crystal; symmetry; system; method; remark; volume [Å³/atom]; experiment
Pt2Pb5; R-3m; -; WC; -; 26.9; -
Ru3RhCo6; P3m1; -; GGA-PBEsol; doubtful; 11.7; -
carbon diselenide; Pbcn; -; r2SCAN+D3(BJ); -; 29.7; -
Ta2MnCuPt12; I4/mmm; -1% isotropic strain within the (001) plane; GGA-PBEsol; -; 14.8; -
TiFeGe; P63/mmc; -; GGA-PBEsol; -; 13.0; -
SrPbHfNbO6; P4/nmm; -; MACE-MPA-0 (machine-learned potential); -; 14.0; -
Mg4Zn3O7; R3m; -4.5% biaxial strain in the (11-20) plane; rigid-ion Morse (force field); -; 8.8; -
BaPtZn3; Pm-3m; -; LDA+SOC; -; 22.1; -
Rb3KIn4As4H4; R3m; -; HSE; -; 26.4; -
Bi8SeS5Te6; Pm; -; rev-vdW-DF2; -; 30.4; -
B2 NiTi; Pm-3m; -; MACE-MPA-0 (machine-learned potential); -; 13.7; NiTi (P21/m): volume = 13.70 Å³/atom (diffraction)
CdHg7Te8; C2/m; at 1 GPa; PET-MAD-S 1.6 (machine-learned potential); -; 29.1; -
Ba2SrO3; C2/m; C2/m order; rigid-ion Morse (force field); -; 19.5; -
PtCo3Al4; Im-3m; -; HISS; doubtful; 12.7; -
VMoGe3As; Cm; -; r²SCAN; -; 14.9; -
L21 NbCo2Al; -; under 4 GPa pressure; PET-OMat-S (machine-learned potential); -; 13.0; -
Be2Zn2STe3; Pmm2; under 1.5 GPa pressure; HSE; -; 22.7; -
Ba2SrScO6; Fm-3m; at 6 GPa; OFR2; -; 15.5; -
NaLi2AgI4; I-4; -; PET-MAD-S 1.6+D3(BJ) (machine-learned potential); -; 34.6; -
C2H6N10S2; P-1; at 4.5 GPa; r2SCAN+D3(BJ); -; 9.0; -
Hf3NbO8; P-4m2; -; MS2; -; 10.8; -
Pd3Ag2; P4/mmm; +1% isotropic strain within the (001) plane; EAM (force field); -; 15.6; -
MgCd2Zn4Te7; R3m; under 2 GPa pressure; HSE; -; 30.1; -
YInTa2O8; P2; -; SevenNet-0 (machine-learned potential); -; 12.9; -